Simulation summary

We ran SevenNet-0 (machine-learned potential) on ScPdNi4 (space group F-43m) (remark: without LO-TO splitting) and found that its highest phonon wavenumber at q = 0 (without LO–TO splitting) is 333 cm⁻¹. We ran PBEsol on Fe5Ga (space group C2/m) (uniaxial [010] strain of +0.8%) (remark: without LO-TO splitting) and found that its highest phonon wavenumber at q = 0 (without LO–TO splitting) is 333 cm⁻¹. We ran MACE-MPA-0 (machine-learned potential) on AuCu (space group Pm-3m) (remark: without LO-TO splitting) and found that its highest phonon wavenumber at q = 0 (without LO–TO splitting) is 164 cm⁻¹. We ran MACE-MPA-0 (machine-learned potential) on Sc2GaP (space group Cmcm) (-0.5% biaxial strain in the (001) plane) (remark: without LO-TO splitting) and found that its highest phonon wavenumber at q = 0 (without LO–TO splitting) is 363 cm⁻¹. We ran MACE-MPA-0 (machine-learned potential) on YZn2Ge2 (space group P-3m1) (remark: without LO-TO splitting) and found that its highest phonon wavenumber at q = 0 (without LO–TO splitting) is 186 cm⁻¹. When AuBPAs (space group Pmm2) is calculated with PBEsol (remark: without LO-TO splitting), the highest phonon wavenumber at q = 0 (without LO–TO splitting) is 751 cm⁻¹. When Ba2Ag5LaSe5S (space group Cm) is calculated with PBEsol (remark: without LO-TO splitting), the highest phonon wavenumber at q = 0 (without LO–TO splitting) is 230 cm⁻¹. When Ti6SeO5 (space group P-62m) (biaxially strained by +2% in the (10-10) plane) is calculated with CHGNet 0.3.0 (machine-learned potential) (remark: without LO-TO splitting), the highest phonon wavenumber at q = 0 (without LO–TO splitting) is 378 cm⁻¹. When BeCd3O4 (space group I-42m) is calculated with r2SCAN (remark: without LO-TO splitting), the highest phonon wavenumber at q = 0 (without LO–TO splitting) is 643 cm⁻¹. When ZnBi2SnO6 (space group R3) is calculated with r2SCAN+D3(BJ)-ATM (remark: without LO-TO splitting), the highest phonon wavenumber at q = 0 (without LO–TO splitting) is 647 cm⁻¹. We ran PET-OMAD-S (machine-learned potential) on ordered Mg0.2Cd0.4Hg0.4S (space group Imm2) (remark: without LO-TO splitting) and found that its highest phonon wavenumber at q = 0 (without LO–TO splitting) is 348 cm⁻¹. When InGa2N2As (space group Imm2) (-0.75% biaxial strain in the (001) plane) is calculated with MACE-MPA-0 (machine-learned potential) (remark: doubtful: it relaxed to a cell whose proportions differ from the given one's by over 8%; without LO-TO splitting), the highest phonon wavenumber at q = 0 (without LO–TO splitting) is 453 cm⁻¹. We ran r2SCAN on In3GaP3As (space group Cm) (on the lattice of In3GaP3Sb) (remark: without LO-TO splitting) and found that its highest phonon wavenumber at q = 0 (without LO–TO splitting) is 322 cm⁻¹. We ran LDA on Mg2GeSe4 (space group Fd-3m) (P = 1.5 GPa) (remark: without LO-TO splitting) and found that its highest phonon wavenumber at q = 0 (without LO–TO splitting) is 337 cm⁻¹. When Ti3Ir2PtAl3 (space group P-62m) is calculated with SevenNet-l3i5 (machine-learned potential) (remark: without LO-TO splitting), the highest phonon wavenumber at q = 0 (without LO–TO splitting) is 353 cm⁻¹. We ran PBEsol on Cs2HfCl4Br2 (space group C2/m) (+3% biaxial strain in the (100) plane, other dimensions held) (remark: without LO-TO splitting) and found that its highest phonon wavenumber at q = 0 (without LO–TO splitting) is 300 cm⁻¹. When Zn2Ge (space group Fm-3m) is calculated with HSE06 (remark: without LO-TO splitting), the highest phonon wavenumber at q = 0 (without LO–TO splitting) is 157 cm⁻¹. When LaBi2O4Br (space group P4/mmm) (+1.6% axial strain along [100] at fixed cross-section) is calculated with r2SCAN (remark: without LO-TO splitting), the highest phonon wavenumber at q = 0 (without LO–TO splitting) is 503 cm⁻¹. We ran PBEsol on MgTe (magnesium telluride) (space group F-43m) (remark: without LO-TO splitting) and found that its highest phonon wavenumber at q = 0 (without LO–TO splitting) is 238 cm⁻¹. In the lab, MgTe (phase not stated) shows a zone-centre TO phonon of 235 cm⁻¹ (300 K, Raman spectroscopy). When Cu2InGaSe2S2 (space group Fmm2) (-2.25% uniaxial strain along [010], other dimensions held) is calculated with SevenNet-0 (machine-learned potential) (remark: without LO-TO splitting), the highest phonon wavenumber at q = 0 (without LO–TO splitting) is 290 cm⁻¹. We ran PBEsol on ordered Ba0.5Sr0.5PtGe3 (space group Amm2) (remark: without LO-TO splitting) and found that its highest phonon wavenumber at q = 0 (without LO–TO splitting) is 239 cm⁻¹. We ran PBEsol on CoV2O6 (space group C2/m) (remark: without LO-TO splitting) and found that its highest phonon wavenumber at q = 0 (without LO–TO splitting) is 922 cm⁻¹. We ran r2SCAN+D3(BJ) on Sr2OsO6 (space group P-3) (remark: without LO-TO splitting) and found that its highest phonon wavenumber at q = 0 (without LO–TO splitting) is 827 cm⁻¹. We ran r2SCAN on ZnHfO3 (space group R3c) (in the ZnTiO3 lattice) (remark: without LO-TO splitting) and found that its highest phonon wavenumber at q = 0 (without LO–TO splitting) is 846 cm⁻¹. We ran PET-MAD-S 1.6 (machine-learned potential) on ordered Ta5Mo0.5W0.5 (space group C2/m) (biaxially strained by -1.5% in the (001) plane) (remark: without LO-TO splitting) and found that its highest phonon wavenumber at q = 0 (without LO–TO splitting) is 184 cm⁻¹. When AlN (space group F-43m) is calculated with HSE06 (remark: without LO-TO splitting), the highest phonon wavenumber at q = 0 (without LO–TO splitting) is 664 cm⁻¹. In the lab, AlN (F-43m) shows a highest zone-centre phonon of 646 cm⁻¹ (film, infrared spectroscopic ellipsometry). When Al4N3P (space group Pm) is calculated with PBEsol (remark: without LO-TO splitting), the highest phonon wavenumber at q = 0 (without LO–TO splitting) is 710 cm⁻¹. We ran r2SCAN on PdNiO2 (space group R-3m) (under biaxial strain of +1% in the (0001) plane, other dimensions fixed) (remark: without LO-TO splitting) and found that its highest phonon wavenumber at q = 0 (without LO–TO splitting) is 616 cm⁻¹. When CaCoRuGe2 (space group I-4m2) is calculated with PBEsol (remark: without LO-TO splitting), the highest phonon wavenumber at q = 0 (without LO–TO splitting) is 310 cm⁻¹. When ordered Mg0.5Zn0.5La2 (space group P4/mmm) is calculated with PET-MAD-S 1.6 (machine-learned potential) (remark: without LO-TO splitting), the highest phonon wavenumber at q = 0 (without LO–TO splitting) is 193 cm⁻¹. When LaIrZn (space group P-6m2) (uniaxial [1-100] strain of +0.8%) is calculated with r2SCAN (remark: without LO-TO splitting), the highest phonon wavenumber at q = 0 (without LO–TO splitting) is 218 cm⁻¹. We ran PET-OMat-S (machine-learned potential) on WNbMo4 (space group P-3m1) (remark: without LO-TO splitting) and found that its highest phonon wavenumber at q = 0 (without LO–TO splitting) is 244 cm⁻¹.